DFT results

Formula; Symmetry; observed; Functional; Volume [Å³/atom]
ordered W0.5Mo0.5Ge; No. 164; -; MACE-MPA-0 (machine-learned potential); 16
zinc-blende ZnSe; F-43m; volume 22.55 Å³/atom (diffraction); PBEsol; 22
LiAgCl2; No. 123; -; PW91; 20
TiTa2VO8; No. 10; -; PBE; 11
Hf3Zn2CoGa3; No. 174; -; PET-OMat-S (machine-learned potential); 17
CoNiCu; No. 107; -; PET-OMat-S (machine-learned potential); 11
Pd2Pt2GeSi3; No. 6; -; PBEsol; 15
Hf3InN4; Pm-3m; -; PBEsol; 12
ordered CdSe0.5Te0.5; No. 160; -; MACE-MPA-0 (machine-learned potential); 33
Pb3CdSeTe3; No. 38; -; PBE; 34
TiPtSi2; No. 31; -; PBE; 15
MgSiO3; No. 12; MgSiO3 (Pbca): volume 10.41 Å³/atom (diffraction); PBE; 10